Simulation summary

## Ge(111) slab, 9.8 Å film, hydrogen-capped
PBE+D3 results
calculated band gap: 0.36 eV

## Pt$_{2}$Ni$_{3}$(001) slab (C2/m, no. 12), 4.2 Å film
PBE results
surface formation energy: 2.10 J m-2

## Ag$_{3}$PS$_{4}$(100) slab (Pmn2$_{1}$, no. 31), 11.3 Å film
r²SCAN results
electron affinity (EA): 3.64 eV

## Pb$_{2}$SnHfO$_{6}$ (P4mm, no. 99)
PBE results
volume: 14.3 Å³/atom

## In$_{5}$GaBAlP$_{8}$ (Pm, no. 6)
optB88-vdW results
remark: doubtful: it includes the strain energy of another functional's geometry
ΔE$_{mix}$ vs. Pm In$_{5}$Ga$_{2}$AlP$_{8}$ and Pm In$_{5}$B$_{2}$AlP$_{8}$: 2.138 meV/atom

## Sb4SeS2Te3 (Cm)
PBEsol results
heat of formation: -0.17 eV/atom

## ordered Ga$_{0.5}$Al$_{0.5}$N(010) slab (Pmc2$_{1}$, no. 26), 11.0 Å film
r²SCAN results
remark: doubtful: it includes the strain energy of another functional's geometry
surface formation energy: 1.87 J m-2

## 4H-GaSe, 2D slab, 2 layers
LDA results
cleavage energy: 0.14 J m-2

## AlAs(110) slab, 8.0 Å film
r²SCAN results
electron affinity (EA): 4.13 eV
experiment: AlAs (F-43m): electron affinity = 3.5 eV (approximate value)

## CoNi$_{3}$Si$_{8}$ (C2/m, no. 12)
r²SCAN results
density of electronic states g(E) within roughly 0.4 eV on either side of the Fermi level: 0.180 states/eV per atom

## Ga3Al3N5As (Cm)
r²SCAN results
density of electronic states g(E) within roughly 0.4 eV on either side of the Fermi level: 0.038 states/eV per atom

## Zr$_{2}$Sn$_{2}$S$_{5}$Se$_{3}$ (Pm, no. 6)
PET-OMAD-S+D3(BJ) (machine-learned potential) results
lowest zone-centre optic mode frequency (negative when imaginary): 56.49 cm-1

## BiTaS$_{4}$ (Cm, no. 8), 2D slab, 2 layers
r²SCAN results
remark: doubtful: the cells may differ in a second way, such as a distortion that only some of them made, so their differences needn't come from the stated change
density of electronic states g(E) within roughly 0.2 eV on either side of the Fermi level: 0.251 states/eV per atom

## K$_{4}$CdP$_{2}$ (R$\bar{3}$m, no. 166)
PBEsol results
volume: 35.1 Å³/atom

## PtNi$_{2}$(100) slab (I4/mmm, no. 139), 4.0 Å film
PET-OMat-S (machine-learned potential) results
remark: doubtful: the cell's symmetry or starting geometry may have kept it from a lower structure
surface formation energy: 2.15 J m-2

## bcc Sr(311) slab, 8.0 Å film
PBEsol results
avg. NN distance r$_{NN}$: 3.961 angstrom
vertical distance between the film's topmost and bottommost nuclei: 7.081 angstrom
shortest interatomic distance: 3.840 angstrom

## ReBiO4 (Cmcm), neutral O vacancy (site 1 of 3), 24-atom cell
TPSS results
remark: doubtful
density of electronic states g(E) within roughly 0.4 eV on either side of the Fermi level: 0.264 states/eV per atom

## ordered WSe$_{0.25}$Te$_{1.75}$ (Cm, no. 8), neutral O$_\text{i}$ center, 24-atom cell
PBE results
calculated max. energy gap near E$_{F}$: 0.755 eV
calculated energy gap between occupied and unoccupied states: 0.755 eV

## ordered Sn$_{0.75}$Si$_{0.25}$ (P$\bar{4}$m2, no. 115)
PET-OMat-S (machine-learned potential) results
θ$_{D}$^el: 236.8 K

## Co2NiSi6 (I4/mmm)
PBEsol results
density of electronic states g(E) within roughly 0.2 eV on either side of the Fermi level: 0.258 states/eV per atom

## rock-salt PbSe (Fm-3m), (001) surface, 9.3 Å film
r²SCAN results
ionization potential (IP): 4.61 eV

## L21 MnCo$_{2}$Si(110) slab, 7.8 Å film
revPBE results
density of electronic states g(E) within roughly 0.2 eV on either side of the Fermi level: 0.654 states/eV per atom
spin polarization near E$_{F}$: 19.01 %
maximum atom-resolved spin moment: 3.158 Bohr magnetons

## Ti$_{2}$Mo$_{2}$CN(100) slab (Imm2, no. 44), 6.3 Å film
r²SCAN results
density of electronic states g(E) within roughly 0.2 eV on either side of the Fermi level: 0.941 states/eV per atom

## ordered HgSe$_{0.5}$Te$_{0.5}$(11$\bar{2}$0) slab (P3m1, no. 156), 6.9 Å film
HSE06 results
calculated E$_{g}$^dir: 1.633 eV

## wurtzite InAs (P63mc), (11-20) surface, 10.7 Å film
PBEsol+D3(BJ) results
electron affinity (EA): 4.25 eV
experiment: InAs (phase not stated): electron affinity = 4.9 eV (vacuum-cleaved surface)

## ordered W$_{0.75}$Mo$_{0.25}$Si$_{2}$(010) slab (Cmmm, no. 65), 3.9 Å film
vdW-DF-cx results
work function Φ: 4.50 eV

## RbBH$_{4}$, (001)-oriented film, about 10 Å thick (on the ordered crystal's own axes), with F for the outermost H
PBE results
electron affinity (EA): 1.06 eV

## ZrCuSiAs(100) slab (P4/nmm, no. 129), 7.3 Å film
PBEsol results
work function Φ: 4.59 eV

## CuInS$_{2}$ (P6$_{3}$/mmc, no. 194), neutral V$_\text{S}$ center, 32-atom cell, from the pure elements
PBEsol results
remark: doubtful
energy of formation: 2.48 eV

## Ga$_{2}$AlAs$_{3}$, (11$\bar{2}$0)-oriented film, about 8 Å thick ({110} on the underlying cubic axes)
PBEsol results
calculated E$_{g}$^dir: 1.376 eV

## Sb$_{3}$GaSe$_{4}$Te$_{2}$, P$_\text{Se}$ center (site 1 of 4) in a sheet, 1 in 8
PBE results
remark: doubtful
work function Φ: 4.95 eV

## BiCuSeO (P4/nmm, no. 129)
PBE results
unit-cell parameter a: 3.955 angstrom
unit-cell parameter c: 9.104 angstrom
ρ: 8.572 g/cm3
avg. NN distance r$_{NN}$: 2.439 angstrom
shortest interatomic distance: 2.351 angstrom
experiment: a = 3.919, c = 8.907 Å (tetragonal ZrCuSiAs type, 300 K, powder XRD), density = 8.9 g/cm³ (ZrCuSiAs type, 298 K, theoretical density from lattice parameters)